DFT results

formula & space group & system & method & remark & result & measured \\
\hline
CdS$_{4}$SeZn$_{4}$ & Cm, no. 8 & - & DFT (r2SCAN) & - & mass per unit volume 4.544 g/cc; mean NN distance 2.362 Å; lattice constant a 20.36 Å; b lattice parameter 3.905 Å; c-axis length 5.551 Å; lattice parameter β (conventional cell) 105.7 ° & - \\
Na3HfF8 & Cmcm & neutral F vacancy (next to 2 F and 4 Na), 24-atom cell & AM05 & - & net μ$_{spin}$ per cell 1 μB; maximum spin magnetic moment on a single atom 0.444 μB & - \\
Cl$_{2}$Cu$_{2}$P$_{2}$W & - & sheet & PW91 & doubtful & ionization potential (IP) 4.6 eV & - \\
BaO$_{12}$Sn$_{4}$Sr$_{3}$ & Pmm2, no. 25 & - & DFT (PBEsol) & - & energy relative to the composition-weighted average of SrSnO$_{3}$ and BaSnO$_{3}$ in their Imma forms 7.853 meV atom⁻¹ & - \\
ScAl2GaO6 & R3 & neutral Sc-on-Ga antisite, 40-atom cell, from the pure elements & DFT (PBEsol) & - & defect formation enthalpy ΔH$_{f}$ -3.9 eV & - \\
S$_{2}$Se$_{4}$Sn$_{3}$ & R3, no. 146 & - & PET-MAD-S 1.6+D3(BJ) (machine-learned potential) & - & V/N 25 A^3/atom & - \\
NaLaCd4P4 & P2/m & - & DFT (PBEsol) & - & V/N 22 A^3/atom & - \\
Al$_{6}$NbTi & C2/m, no. 12 & neutral titanium antisite on the aluminum site (next to 8 Al, 3 Nb and 1 Ti), 24-atom cell & DFT (PBE) & - & density of states N(E) averaged over approximately E$_{F}$ ± 0.4 eV 0.359 states/eV per atom & - \\
CdCl$_{6}$Cs$_{2}$Pb & P4/mmm, no. 123 & selenium substitutional on chlorine (next to 1 Cd and 1 Pb), 1 in 24 & DFT (PBE) & - & net μ$_{spin}$ per cell 1.002 μB; maximum spin magnetic moment on a single atom 0.503 μB & - \\
ZrOS & P213 & - & HSE06@PBE & - & theoretical E$_{g}$ 3.8 eV & - \\
Ca3WO6 & P21/c & - & DFT (r2SCAN) & - & theoretical E$_{g}$ 3.6 eV & band gap = 3.6 eV (powder, diffuse reflectance) \\
zinc-blende SZn & - & (1 1 0)-oriented surface, 9.5 Å film & WC & - & E$_{vac}$ − E$_{CBM}$ 3.7 eV & electron affinity = 3.8 eV ((110) face, photoemission ionisation energy minus band gap) \\
L10 FeNi & P4/mmm, no. 123 & (1 1 0)-oriented surface, 8.7 Å film & DFT (PBE) & doubtful & spin polarization near the Fermi level -58.41 % & - \\
GaIn$_{3}$SSe$_{3}$ & P3m1, no. 156 & cadmium substitutional on gallium, under -1.6% of biaxial strain in the (0001) plane (on the ordered crystal's own axes), 1 in 4 & PBEsol+D3(BJ) & doubtful & net μ$_{spin}$ per cell 0.000 μB; maximum spin magnetic moment on a single atom 0.000 μB & - \\
MoNbS$_{8}$W$_{2}$ & P$\bar{6}$m2, no. 187 & - & GFN1-xTB (tight binding) & doubtful: it relaxed to a cell whose proportions differ from the given one's by over 8% & c$_{33}$ 88.37 GPa; c$_{44}$ 7.22 GPa; Voigt-Reuss-Hill Poisson ratio ν$_{VRH}$ 0.299 & - \\
GaS & R$\bar{3}$m, no. 166 & sheet, 1 layer & vdW-DF-C09 & - & cleavage energy 0.4 J/m^2 & - \\